DFT results

face-centered cubic Zn by MACE-MPA-0 (machine-learned potential) -> atomic volume 15.0 Å^3/atom [experimental value: Zn (P63/mmc): volume = 15.21 Å³/atom (diffraction)]
monoclinic ZrS2 [P21/c, #14] by PBEsol -> atomic volume 19.8 Å^3/atom
YNbO4 [P2/c] by PBE -> atomic volume 12.4 Å^3/atom [experimental value: YNbO4 (C2/c): volume = 12.36 Å³/atom (diffraction)]
hexagonal WTiC2 [P-6m2, #187] by r2SCAN -> atomic volume 11.9 Å^3/atom
L10 PdPt by MACE-MPA-0 (machine-learned potential) -> atomic volume 15.4 Å^3/atom
tetragonal CuO [P42/mmc, #131] by PBE -> atomic volume 11.2 Å^3/atom [experimental value: CuO (C2/c): volume = 10.13 Å³/atom (diffraction)]
tetragonal AlAg [P4/mmm, #123] by PBE -> atomic volume 17.0 Å^3/atom [experimental value: AlAg (R-3m): volume = 17.18 Å³/atom (diffraction)]
rock-salt LiCl by LDA -> atomic volume 15.4 Å^3/atom [experimental value: volume = 17.00 Å³/atom (diffraction)]
Mg2SO [P4/mmm] by PBE -> atomic volume 14.1 Å^3/atom
orthorhombic CdZnO2 [Pmn21, #31] by PBEsol+D3(BJ) (remark: doubtful: it relaxed to a cell whose proportions differ from the given one's by over 8%) -> atomic volume 13.1 Å^3/atom
Au3CuBi2In2Sn [P3m1] by PET-OMAD-S (machine-learned potential) -> atomic volume 23.9 Å^3/atom
orthorhombic RbHg2 [Imma, #74] by PBEsol -> atomic volume 33.0 Å^3/atom
monoclinic Mg2SnGeN4 [Pc, #7] by PET-OMat-S (machine-learned potential) -> atomic volume 13.2 Å^3/atom
chalcostibite CuSbS2 [Pnma, #62] by PBEsol -> atomic volume 20.0 Å^3/atom [experimental value: volume = 20.70 Å³/atom (diffraction)]
Nb3C2 [P4/mbm] by PET-OMAD-S (machine-learned potential) -> atomic volume 11.8 Å^3/atom
monoclinic ZnGeO3 [C2/m, #12] by r2SCAN -> atomic volume 10.5 Å^3/atom
cubic Ba3NAs [Pm-3m, #221] by PBEsol -> atomic volume 30.6 Å^3/atom
orthorhombic HgMg2ZnS2Se2 [Amm2, #38] by MACE-MPA-0 (machine-learned potential) -> atomic volume 25.3 Å^3/atom
trigonal LaYO3 [P3m1, #156] by PET-OMat-S (machine-learned potential) -> atomic volume 15.2 Å^3/atom
beta-HgS [F-43m, #216] by PBE -> atomic volume 27.1 Å^3/atom [experimental value: volume = 25.05 Å³/atom (diffraction)]
Ta6CN2 [P312] by PBEsol -> atomic volume 13.3 Å^3/atom
triclinic Zn4Zr2SiGeN8 [P1, #1] by PET-MAD-S 1.6+D3(BJ) (machine-learned potential) -> atomic volume 12.0 Å^3/atom
HgMg3Zn2S4Se2 [Cm] by PET-OMAD-S (machine-learned potential) -> atomic volume 22.9 Å^3/atom
GeH [P-3m1] by rev-vdW-DF2 -> atomic volume 17.7 Å^3/atom